Simulation summary

rhombohedral In2GaAlO6 (R3), +0.8% biaxial strain in the (0001) plane
functional: DFT (PBE)
total energy per atom referenced to zero strain: 1.519 meV atom⁻¹
half-trace of the in-plane stress tensor (compression negative): 2.952 GPa

hexagonal close-packed Ir, -1% biaxial strain in the (0001) plane
functional: DFT (PBE)
cell parameter a: 2.722 Å
c-axis lattice parameter: 4.497 Å
calculated density: 22.13 g/cm³
average nearest-neighbor distance: 2.722 Å
minimum first-shell distance around Ir: 2.722 Å
longest Ir–neighbour distance in the first coordination sphere: 2.743 Å
lab value: unstrained Ir (fcc, Fm-3m): density = 22.4 g/cm³ (293 K)

trigonal Ga3Al3P2As4 (P3m1), +2.25% shear strain between [1-100] and [0001]
functional: GLLB-SC
calculated VBM–CBM gap: 1.79 eV

purple plague (AuAl2), at 6 GPa
functional: DFT (PBEsol)
average volume per atom: 17.2 Å³ per atom
lab value: AuAl2 (Fm-3m) at ambient pressure: volume = 18.00 Å³/atom (diffraction)

monoclinic Ta3CN2 (C2/m), +1% uniaxial strain along [100]
functional: rSCAN
calculated VBM–CBM gap: 0.00 eV

orthorhombic Ti2TaCo6Al3 (Pmm2), +1.5% biaxial strain in the (001) plane, other dimensions held
functional: DFT (PBEsol)
D(E) averaged from about 0.4 eV below to about 0.4 eV above EF: 0.766 states/eV per atom
spin polarization around the Fermi energy: -0.80 %
largest atomic spin magnetic moment: 0.388 Bohr magnetons
total energy per atom referenced to zero strain: 7.323 meV atom⁻¹
half-trace of the in-plane stress tensor (compression negative): 5.959 GPa

In3N2As (P3m1)
functional: DFT (r2SCAN)
calculated VBM–CBM gap: 0.00 eV

rhombohedral Mg2TiGeO6 (R3)
functional: DFT (PBE)
calculated VBM–CBM gap: 3.32 eV

orthorhombic HfTa3O8 (Immm)
functional: SevenNet-l3i5 (machine-learned potential)
min. optical phonon freq. at Γ (imag. as negative): 60.61 cm-1

monoclinic Hf3Ge2SiN8 (Pm)
functional: DFT (PBEsol)
remark: doubtful
harmonic mean of the directional hole effective masses: 1.434 m0

rhombohedral W4Cr (R-3m), -2% biaxial strain in the (11-20) plane
functional: DFT (r2SCAN)
average volume per atom: 14.6 Å³ per atom

rhombohedral Sc3In2N5 (R-3m), -0.75% biaxial strain in the (0001) plane
functional: MACE-MPA-0+D3(BJ) (machine-learned potential)
min. optical phonon freq. at Γ (imag. as negative): 80.85 cm-1

orthorhombic BaPbTi2O6 (Pmm2), +3% biaxial strain in the (100) plane, other dimensions held
functional: MACE-MPA-0 (machine-learned potential)
total energy per atom referenced to zero strain: 11.22 meV atom⁻¹
half-trace of the in-plane stress tensor (compression negative): 3.870 GPa

PbSi2N4 (P21/m)
functional: DFT (PBE)
remark: doubtful: it includes the strain energy of another functional's geometry
E_form: -0.26 eV/atom

monoclinic Na2MnO2F (C2/m)
functional: PBE+U
net magnetic moment μ: 0.00 μ_B/atom

Zn4GeSiO8 (I-4)
functional: DFT (PBE)
remark: without LO-TO splitting
highest-frequency Γ mode without LO–TO splitting: 850 cm-1

orthorhombic Ga3PSb2 (Imm2)
functional: MACE-MPA-0 (machine-learned potential)
average volume per atom: 26.3 Å³ per atom

monoclinic MgGeO3 (C2/m), -3% biaxial strain in the (001) plane
functional: DFT (PBE)
calculated VBM–CBM gap: 2.68 eV
lab value: unstrained MgGeO3 (Pbca): optical gap = 5.68 eV (polycrystal, 295 K, diffuse reflectance)

monoclinic FeOCl (P2/c), -1.5% uniaxial strain along [100], other dimensions held
functional: rVV10
average nearest-neighbor distance: 2.061 Å
minimum first-shell distance around Cl: 2.361 Å
longest Cl–neighbour distance in the first coordination sphere: 2.361 Å

hexagonal YNi3Sn2 (P-62m)
functional: DFT (PBE)
largest atomic spin magnetic moment: 0.000 Bohr magnetons

tetragonal Pb2HfNbO6 (P4/mmm)
functional: DFT (PBEsol)
calculated density: 9.600 g/cm³
average nearest-neighbor distance: 2.189 Å
cell parameter a: 5.761 Å
c-axis lattice parameter: 4.075 Å
average distance from the Nb site to its 6 nearest neighbors: 2.015 Å

rhombohedral Zn2SeTe (R3m)
functional: r2SCAN+SOC
average volume per atom: 25.6 Å³ per atom

rhombohedral Ge3N2 (R3m)
functional: DFT (PBEsol)
E_form: 0.30 eV/atom

orthorhombic AlIn3Sb2Bi2 (Fmm2), +1% uniaxial strain along [010]
functional: DFT (PBE)
D(E) averaged from about 0.2 eV below to about 0.2 eV above EF: 0.307 states/eV per atom
total energy per atom referenced to zero strain: 0.247 meV atom⁻¹
tension-positive uniaxial stress: 0.265 GPa